First-principles data

Ca2ZnO3 (calcium zinc oxide) (No. 71) / r2SCAN meta-GGA / V/N 12.4 Å^3/atom
Na3Tm2ScS6 (sodium thulium scandium sulfide) (No. 12) / r2SCAN meta-GGA / V/N 21.3 Å^3/atom
intermetallic TiCu6Al6 (No. 71) / r2SCAN meta-GGA / V/N 13.5 Å^3/atom
Cs2RbHgF6 (cesium rubidium mercury fluoride) (No. 225) / r2SCAN meta-GGA / V/N 21.9 Å^3/atom
BiOF (Pnma) / r2SCAN+rVV10 / V/N 14.2 Å^3/atom; vs measured: BiOF (P4/nmm): volume = 14.66 Å³/atom (diffraction)
ordered Ba0.25Ca0.75Au (No. 123) / r2SCAN meta-GGA / V/N 25.7 Å^3/atom
La2Rh3AlSi4 (lanthanum rhodium aluminum silicide) (No. 115) / r2SCAN meta-GGA / V/N 17.9 Å^3/atom
intermetallic Hf2NiZn (No. 123) / r2SCAN meta-GGA / V/N 16.8 Å^3/atom
intermetallic ZrMoAl6 (No. 123) / r2SCAN meta-GGA / V/N 16.0 Å^3/atom
Rb2PbHg2Te4 (rubidium lead mercury telluride) (No. 12) / r2SCAN+rVV10 / V/N 36.1 Å^3/atom
intermetallic MgGa3Al2 (No. 65) / r2SCAN meta-GGA / V/N 17.2 Å^3/atom
Ca2Mg3Ga4 (Cmce) / r2SCAN meta-GGA / V/N 21.9 Å^3/atom
NbCrB3 (niobium chromium boride) (No. 63) / r2SCAN meta-GGA / V/N 9.1 Å^3/atom
Sr2InBiP (strontium indium bismuth phosphide) (No. 11) / r2SCAN+rVV10 / V/N 33.4 Å^3/atom
Rb2Mg3NpF12 (rubidium magnesium neptunium fluoride) (No. 166) / r2SCAN meta-GGA / V/N 14.4 Å^3/atom
Y2TiGe2 (yttrium titanium germanide) (No. 127) / r2SCAN meta-GGA / V/N 21.9 Å^3/atom
Sc2Zn3In (Fmmm) / r2SCAN meta-GGA / V/N 18.5 Å^3/atom
MnCrCl6 (C2) / r2SCAN+U+rVV10 / V/N 22.8 Å^3/atom
CuTeF6 (No. 2) / r2SCAN meta-GGA / V/N 14.4 Å^3/atom
C14H14IMnO6 (P21) / r2SCAN+rVV10 / V/N 10.7 Å^3/atom
CsTl2VCl6 (cesium thallium vanadium chloride) (No. 148) / r2SCAN+U+rVV10 / V/N 31.1 Å^3/atom
ordered Ag2Ga0.5Al0.5 (No. 2) / r2SCAN meta-GGA / V/N 16.7 Å^3/atom
Li2Tl3InI6 (C2/m) / r2SCAN+rVV10 / V/N 36.4 Å^3/atom
Zr4CuO2 (zirconium copper oxide) (No. 63) / r2SCAN meta-GGA / V/N 15.2 Å^3/atom